Simulation summary

When orthorhombic AgZn5 (space group Cmmm) ((001) in-plane biaxial strain of -1.2%) is calculated with PET-OMat-S (machine-learned potential), the strain energy Es is 0.508 meV atom⁻¹ and the mean in-plane stress σ∥ (positive = tensile) is -0.499 GPa.

When hexagonal Ga3PdSr2 (space group P-6m2) is calculated with BEEF-vdW, the average DOS within approximately ±0.2 eV of the Fermi level is 0.639 states/eV per atom.

We ran PBEsol on monoclinic FLa2NSe (space group C2/m) (remark: doubtful) and found that its reciprocal of the direction-averaged inverse hole effective mass is 1.545 m_0.

Measurements on ZnN4H8Cl2 (C2/m) find a volume of 9.44 Å³/atom (diffraction). We ran PBEsol on ZnN4H8Cl2 (space group C2/m) and found that its volume is 9.2 Å³ per atom.

When Eu2Rh2Al8SiGe3 (space group I4mm) (at 4 GPa) is calculated with PBEsol, the magnetization M is 0.85 μ_B/atom.

When orthorhombic CsF5MnRb (space group Pmmm) is calculated with SevenNet-l3i5 (machine-learned potential), the lowest optical-branch frequency at the BZ center (negative for an imaginary mode) is 43.89 cm^-1.

When rhombohedral Cd5MgSe6 (space group R3) is calculated with LDA, the computed smallest direct gap is 0.790 eV.

We ran mBEEF on rhombohedral C5TaTi3W (space group R3m) (with the lattice vectors of ZrWTi3C5) and found that its average DOS within approximately ±0.2 eV of the Fermi level is 0.304 states/eV per atom.

When rhombohedral MoN4Ti3 (space group R-3m) ((0001) in-plane biaxial strain of +2%) is calculated with r2SCAN, the average DOS within approximately ±0.2 eV of the Fermi level is 0.473 states/eV per atom, the strain energy Es is 11.16 meV atom⁻¹ and the mean in-plane stress σ∥ (positive = tensile) is 9.435 GPa.

We ran PBEsol on orthorhombic Co5Si (space group Cmmm) (without spin polarization) and found that its average DOS within approximately ±0.4 eV of the Fermi level is 1.663 states/eV per atom and its ΔE vs. the FM-initialized calculation is 37.53 meV per Co atom.

When rhombohedral O6P2PdSr (space group R3) is calculated with MACE-MPA-0 (machine-learned potential) (remark: doubtful: it relaxed to a cell whose proportions differ from the given one's by over 8%), the formation energy per atom is -2.04 eV per atom.

We ran r2SCAN on Cd2HfZrN4 (space group P2/m) (remark: without LO-TO splitting) and found that its highest Γ-point phonon frequency is 626 cm^-1.

When hexagonal dicobalt silicide (space group P6_3/mmc) is calculated with PBEsol, the average DOS within approximately ±0.2 eV of the Fermi level is 0.892 states/eV per atom.

We ran r2SCAN on orthorhombic CrSb2Ti6 (space group Amm2) (uniaxial strain ε = +2% along [001]) and found that its average DOS within approximately ±0.2 eV of the Fermi level is 0.973 states/eV per atom.

When VFe5S8 (space group Pm) (-2.4% biaxial strain in the (001) plane) is calculated with r2SCAN, the computed band-gap energy is 0.00 eV.

We ran r2SCAN on tetragonal CsLaO6Ti2 (space group P4/mmm) and found that its computed smallest direct gap is 2.123 eV.

We ran optB86b-vdW on tetragonal Cr5Rh (space group P4/mmm) (remark: doubtful) and found that its computed band-gap energy is 0.00 eV.

When CdPbAs2 (space group Ama2) is calculated with r²SCAN+D3(BJ), the formation energy per atom is -0.01 eV per atom.

We ran rev-vdW-DF2 on tetragonal Ge5MgO6 (space group P4mm) (under an applied pressure of 3 GPa) and found that its me* is 0.41 m_0.

When cubic AlBaIrZr (space group F-43m) is calculated with LDA, the volume is 19.7 Å³ per atom.

When rhombohedral In3Sc3Se8Sn (space group R-3m) is calculated with PBEsol, the average DOS within approximately ±0.4 eV of the Fermi level is 0.216 states/eV per atom, the isotropic shear modulus μ (Hill approximation) is 22.93 GPa, the isotropic Young's modulus in the Voigt–Reuss–Hill (VRH) scheme is 57.61 GPa, the stiffness matrix element C11 is 82.86 GPa, the stiffness matrix element C12 is 24.76 GPa and the stiffness matrix element C13 is 26.67 GPa.

When orthorhombic CaN6 (space group Fddd) is calculated with r2SCAN (remark: doubtful), the reciprocal of the direction-averaged inverse hole effective mass is 5.671 m_0.

We ran PBEsol on tetragonal CoNbRu3Ti3 (space group P4mm) and found that its compression modulus is 222 GPa.

Experiment gives CoInMn2 (F-43m) a saturation moment per atom of 0.475 μB (polycrystal, 5 K, SQUID). We ran LDA on cubic CoInMn2 (space group F-43m) (remark: doubtful) and found that its magnetization M is 0.50 μ_B/atom.